First-principles data

Formula  Space group  Theory  Cell volume per atom [A^3/atom]  observed
Li2TaSbO6  R-3, #148  r²SCAN  10  -
Ga4Bi3Sb  I-42m, #121  r2SCAN+rVV10  31  -
3R-AgScO2  -  r²SCAN  14  -
HfBeBC  P-3m1, #164  r²SCAN  9  -
BaGeAs2O6  P-3m1  HSE06  17  -
(B3P4H16)(BF4)  P2_1/m, #11  r2SCAN+rVV10  10  -
AgRh2Ir3Sb4Te2Se6  P3  r2SCAN+rVV10  21  -
KGeSb  Pnma, #62  r2SCAN+rVV10  35  -
ordered TcGa0.5Al0.5Si  C2, #5  HSEsol  13  -
Cs5TlSc2(BO3)4  P-3m1, #164  r²SCAN  16  -
MgAl2SiN4  P2_1, #4  r²SCAN  10  -
K2Cd6Te7  P4_2nm, #102  r2SCAN+rVV10  36  -
Cs2SbBr6  Fm-3m, #225  r2SCAN+rVV10  35  -
YMg5Al9C10  P1, #1  HSE06  12  -
ordered Ta0.5Nb0.5Po3  Amm2, #38  r2SCAN+rVV10  29  -
Mn3Sb  P6_3/mmc, #194  r²SCAN  17  -
La3Bi5Tc8O40  P1, #1  r2SCANh  16  -
Föppl-structure Li2O2  -  PBE0  8  volume = 8.37 Å³/atom (diffraction)
CoAl3  P6_3/mmc, #194  r²SCAN  14  -
BeTiGeO5  Pnma  r²SCAN  10  -
CaMg2Bi2  P-3m1, #164  r²SCAN  30  volume = 29.57 Å³/atom (173 K, diffraction)
ZrWO5  Pmmn, #59  r2SCAN+U  14  -
TiSnO4  Pnc2  r²SCAN  11  -
CuMgCdInTe4  I-4, #82  r2SCAN+rVV10  32  -
Sm11Ni4In9  Cmmm, #65  r2SCAN+rVV10  24  -
Sn2PSe  R-3m, #166  r²SCAN  24  -
ZnPo  F-43m, #216  r²SCAN  32  volume = 31.39 Å³/atom (diffraction)
Ta7Ru5  P-3m1, #164  r²SCAN  16  -
Sc3Hf2TaB12  P6/mmm, #191  r²SCAN  10  -
Si4BC4P  R3m, #160  r2SCAN+rVV10  11  -
Li2MgGa4  P6_3/mmc, #194  r²SCAN  16  -
Pt3Ga2Al4  P-3m1, #164  r²SCAN  17  -